{"formula": "trigonal MgGe8Te2", "sg": "No. 164", "xc": "r²SCAN+rVV10", "B_0 [GPa]": 61}
{"formula": "cubic AlBeAu", "sg": "No. 216", "xc": "r2SCAN", "B_0 [GPa]": 116}
{"formula": "triclinic EuY7Si7O28P", "sg": "No. 1", "xc": "r2SCAN", "B_0 [GPa]": 107}
{"formula": "cubic CuKGe", "sg": "No. 198", "xc": "r2SCAN", "B_0 [GPa]": 41}
{"formula": "CoFe5N6", "sg": "C2", "xc": "r2SCAN", "B_0 [GPa]": 163}
{"formula": "orthorhombic Na2O", "sg": "No. 62", "xc": "r2SCAN", "B_0 [GPa]": 50, "measured": "Na2O (Fm-3m): bulk modulus = 55.6 GPa (synchrotron powder X-ray diffraction in a diamond anvil cell)"}
{"formula": "In32GeBi30Te", "sg": "P4mm", "xc": "r²SCAN+rVV10", "B_0 [GPa]": 36}
{"formula": "full-Heusler TiMn2Si", "xc": "r2SCAN", "B_0 [GPa]": 215}
{"formula": "hexagonal IrTc3Y2", "sg": "No. 194", "xc": "PBEsol", "B_0 [GPa]": 192}
{"formula": "rhombohedral GaIr3Ca2", "sg": "No. 166", "xc": "r2SCAN", "B_0 [GPa]": 149}
{"formula": "PtTlPb", "sg": "F-43m", "xc": "r2SCAN", "B_0 [GPa]": 74}
{"formula": "orthorhombic Sc2Si", "sg": "No. 62", "xc": "r2SCAN", "B_0 [GPa]": 80}
{"formula": "tetragonal AlGaMgTe4", "sg": "No. 82", "xc": "r²SCAN+rVV10", "B_0 [GPa]": 32}
{"formula": "tetragonal Bi17RhMg18CaNa17", "sg": "No. 99", "xc": "r²SCAN+rVV10", "B_0 [GPa]": 28}
{"formula": "LiBiZn7Sn3O16", "sg": "P2", "xc": "r2SCAN", "B_0 [GPa]": 149}
{"formula": "HfTi2Ga", "sg": "P-3m1", "xc": "r2SCAN", "B_0 [GPa]": 116}
{"formula": "La2O", "sg": "P4/mmm", "xc": "r2SCAN", "B_0 [GPa]": 74}
{"formula": "Mg5CdO6", "sg": "C2/m", "xc": "r2SCAN", "B_0 [GPa]": 161}
{"formula": "cubic FeNbAs", "sg": "No. 216", "xc": "r2SCAN", "B_0 [GPa]": 202}
{"formula": "trigonal In6Ag2Ni", "sg": "No. 164", "xc": "PBEsol", "B_0 [GPa]": 67}
{"formula": "rhombohedral V2Ba3O8", "sg": "No. 166", "xc": "r²SCAN+U", "B_0 [GPa]": 79}
{"formula": "rhombohedral Hf4Sc3N8", "sg": "No. 166", "xc": "r²SCAN+rVV10", "B_0 [GPa]": 218}
{"formula": "monoclinic Zr5U4C9", "sg": "No. 12", "xc": "r2SCAN", "B_0 [GPa]": 179}
{"formula": "triclinic La6Ge6V5S22", "sg": "No. 2", "xc": "r²SCAN+rVV10", "B_0 [GPa]": 56}